MACE-MPA-0 (machine-learned potential) run on Al2O3 in R3m, Ga dopant on an Al site (5-fold site), 1 of 14 replaced finished: energy of substitution = 3.28 eV
PET-MAD-S 1.6 (machine-learned potential) run on ordered Mg5Al1.5In0.5 in Cm finished: elastic Debye temperature θD = 379.1 K
PET-OMAD-S (machine-learned potential) run on WZ InP finished: volume = 25.4 Å3/atom; vs expt.: InP (F-43m): volume 25.27 Å³/atom (diffraction)
PBE0@PBE run on (010)-oriented ordered In0.5Al0.5P0.25As0.75 surface in Cm, 6.2 Å thick layer finished: computed minimum direct band gap = 1.751 eV
PBE run on FeGa3 in P42/mnm, (100) surface, 12.4 Å film (remark: doubtful: it includes the strain energy of another functional's geometry) finished: surface energy σ = 1.77 J m⁻²
PBEsol run on Si3C2Ge in Imm2 finished: a = 3.205 Å, unit cell dimension b = 10.13 Å, unit-cell edge length c = 4.817 Å, density ρ = 3.841 g cm⁻³, mean nearest-neighbour distance = 1.984 Å, closest atom–atom distance = 1.911 Å
r2SCAN+rVV10 run on ZrSSe in P63mc, neutral Se-on-Zr antisite, 24-atom cell, chemical potentials of the pure elements (remark: doubtful: it includes the strain energy of another functional's geometry) finished: formation energy E_f = 5.43 eV
PBE run on baddeleyite-type TaNO, neutral O vacancy, 24 atoms/cell finished: average displacement of first-nearest-neighbor atoms away from the defect site = 0.024 Å, largest atomic shift in the host crystal = 0.122 Å
r2SCAN run on MnPdGe in P-62m finished: magnetic moment = 1.17 μB per atom; vs expt.: saturation moment per atom 1.167 μB (powder, 6 K, saturation magnetization)
rev-vdW-DF2 run on MoSeTe in P63mc, 2D slab, 2-layer-thick film (remark: doubtful) finished: CBM depth below vacuum = 4.96 eV
LDA run on SnBiSbTe4 in R3m, 2D slab, 1 layer thick finished: ionization potential = 5.12 eV
revPBE run on MnRh, (110)-cut slab, about 8 Å thick, with iron in place of the outermost manganese finished: magnetic moment = 1.96 μB per atom
PBE run on Si2CGe in R3m finished: a = 3.433 Å, unit-cell edge length c = 18.07 Å, density ρ = 3.803 g cm⁻³, mean nearest-neighbour distance = 2.047 Å, closest atom–atom distance = 1.918 Å
r2SCAN run on C, 2D slab, at an in-plane biaxial strain of +1.5% (remark: doubtful) finished: workfunction = 4.42 eV
PET-MAD-S 1.6+D3(BJ) (machine-learned potential) run on YSc2InN4 in C2/m finished: lowest zone-center optical phonon frequency (negative if imaginary) = 131.1 cm^-1
r2SCAN+rVV10 run on 1T-HfS2 in P-3m1, 2D slab, 5-layer-thick film finished: CBM depth below vacuum = 5.24 eV
PBEsol run on ordered Ge0.5Si0.5O2 in C2221, vanadium dopant on a Ge site, 1 of 4 replaced (remark: doubtful) finished: maximum atom-resolved spin moment = 0.915 μB
LDA run on shandite-type Rh3Pb2Se2 finished: density of states within about 0.4 eV of the Fermi energy = 0.503 states/eV per atom
PBE run on ordered Al0.75Ga0.25N in Cm finished: density ρ = 3.928 g cm⁻³, mean nearest-neighbour distance = 1.910 Å, a = 11.54 Å, unit cell dimension b = 3.152 Å, unit-cell edge length c = 5.455 Å, angle between the a and c axes of the conventional cell = 118.2 °
PBEsol run on Sc2BiO4Br in P4/mmm, (101) surface, 3.6 Å film finished: CBM depth below vacuum = 3.44 eV
PET-OMat-S (machine-learned potential) run on ordered SrCaSn0.75Ge0.25 in Pm finished: volume = 34.3 Å3/atom
PBEsol run on (110)-oriented Fe5Co2 surface in C2/m, 11.5 Å thick layer finished: mean nearest-neighbour distance = 2.386 Å, film thickness (nucleus to nucleus) = 10.81 Å, closest atom–atom distance = 2.339 Å
HSE06@PBE run on (010)-oriented MgCd2S3 surface in Imm2, 18.4 Å thick layer finished: CBM depth below vacuum = 4.12 eV
PBEsol+U run on TiO2 in P6222 finished: volume = 20.2 Å3/atom; vs expt.: TiO2 (P42/mnm): volume 10.41 Å³/atom (diffraction)